Computed values

Compound, Symmetry, Case, Functional, Remark, Highest optical phonon frequency at Γ [cm^-1], experimental value
Si3Sb4, P6_3/m, -, PET-OMat-S (machine-learned potential), without LO-TO splitting, 320, -
ScAl3B2N6, P1, -, PET-MAD-S 1.6+D3(BJ) (machine-learned potential), without LO-TO splitting, 967, -
Ba2SnTiO6, Amm2, on the lattice of Pb2SnTiO6, PBE, without LO-TO splitting, 704, -
WMoTe4, P-6m2, -, PET-MAD-S 1.6+D3(BJ) (machine-learned potential), without LO-TO splitting, 285, -
SnPtSe4, -, sheet, optB88-vdW, without LO-TO splitting, 226, -
zirconium(IV) sulfide, -, "nanosheet, +4.8% in-plane uniaxial strain perpendicular to the shortest lattice vector", LDA, without LO-TO splitting, 334, -
3C-SiC, F-43m, -1.5% uniaxial strain along [001], PBE+D3(BJ), without LO-TO splitting, 803, "unstrained SiC (3C (zinc blende), F-43m): highest zone-centre phonon = 797.5 cm⁻¹ (292 K, FTIR reflectance)"
calcium acetylide, I4/mmm, -, r2SCAN, without LO-TO splitting, 1912, highest zone-centre phonon = 1860 cm⁻¹ (powder)
Ge2STe, Pm, "biaxial ε∥ = -1.6%, (001) plane", PBE, without LO-TO splitting, 248, -
MgHgZnTe3, P3m1, -, PET-OMAD-S (machine-learned potential), without LO-TO splitting, 260, -
In3BN4, Cm, -, LDA, without LO-TO splitting, 895, -
Ag2SeBr6, Fm-3m, -, PET-MAD-S 1.6 (machine-learned potential), without LO-TO splitting, 236, -
indium monotelluride, R3m, -, PBE+D3, without LO-TO splitting, 206, -
TiHfCN, P4/mmm, "biaxial ε∥ = +2%, (001) plane", PET-OMat-S (machine-learned potential), without LO-TO splitting, 586, -
CdZnSiGeO6, R3, -, MACE-MPA-0 (machine-learned potential), without LO-TO splitting, 706, -
Pt3Zn3Sn2, Pmm2, -, PET-OMat-S (machine-learned potential), without LO-TO splitting, 224, -
BaAgBi, P6_3/mmc, pressure: 1.5 GPa, optB88-vdW, without LO-TO splitting, 127, -
h-BTO, -, -, PBEsol, without LO-TO splitting, 777, "BaTiO3 (P4mm): highest zone-centre phonon = 515 cm⁻¹ (single crystal, Raman)"
L10 CoPt, -, -, EAM (force field), without LO-TO splitting, 245, -
Zn3Ag3AsP2, P-6, -, PET-OMAD-S (machine-learned potential), without LO-TO splitting, 282, -
tantalum phosphide, Fm-3m, -, MS2, without LO-TO splitting, 274, "TaP (I41md): highest zone-centre phonon = 411 cm⁻¹ (single crystal, Raman at room temperature)"
γ-indium monoselenide, -, pressure: 1.5 GPa, vdW-DF2, without LO-TO splitting, 206, "InSe (gamma (layered), R3m) at ambient pressure: highest zone-centre phonon = 227 cm⁻¹ (Raman)"
tin(IV) nitride, I-43d, -, PBE, without LO-TO splitting, 681, -
Na4SbNbAs4, I222, -, PET-MAD-S 1.6 (machine-learned potential), without LO-TO splitting, 289, -